Computed values

When Cd4BeTe5 in Imm2 is calculated with DFT-r2SCAN, the formation energy from the elements is -0.52 eV/atom.
When K2SrO2 in P-3m1, No. 164 is calculated with r2SCAN+rVV10, the formation energy from the elements is -1.85 eV/atom.
We ran DFT-r2SCAN on TaWSi4 in F222, No. 22 and found that its formation energy from the elements is -0.34 eV/atom.
When LaYNi3 in Aem2, No. 39 is calculated with DFT-r2SCAN, the formation energy from the elements is -0.30 eV/atom.
When Y5In3 in P6_3/mcm, No. 193 (spin polarization neglected) is calculated with DFT-r2SCAN, the formation energy from the elements is -0.54 eV/atom.
We ran DFT-r2SCAN on NiIr2Zn in P4/mmm, No. 123 and found that its formation energy from the elements is 0.00 eV/atom.
We ran DFT-r2SCAN on NiBe4Al in F-43m and found that its formation energy from the elements is -0.31 eV/atom.
When Tl2Zn3S4 in P-4m2 is calculated with r2SCAN+rVV10, the formation energy from the elements is -0.74 eV/atom.
We ran r2SCAN+rVV10 on Ba3In2O5I2 in I4/mmm and found that its formation energy from the elements is -2.34 eV/atom.
When MgZn2F6 in P-31m, No. 162 is calculated with r2SCAN+rVV10, the formation energy from the elements is -3.02 eV/atom.
When Tb2HfN2S2 in P2_1/c, No. 14 is calculated with DFT-r2SCAN, the formation energy from the elements is -2.13 eV/atom.
We ran DFT-r2SCAN on MgNb3O3 in Pm-3m, No. 221 and found that its formation energy from the elements is -1.67 eV/atom.
We ran r2SCAN+rVV10 on Te2I in P2_1/m, No. 11 and found that its formation energy from the elements is 0.00 eV/atom.
When AgCdSb2O7 in Imma is calculated with DFT-r2SCAN, the formation energy from the elements is -1.29 eV/atom.
When Ac2O2Te in I4/mmm, No. 139 is calculated with DFT-r2SCAN, the formation energy from the elements is -3.29 eV/atom.
When CaF2 in Fm-3m, No. 225 is calculated with r2SCAN+rVV10, the formation energy from the elements is -4.29 eV/atom. In the lab, it shows a formation enthalpy of -1220 kJ/mol (298 K, thermochemical tables).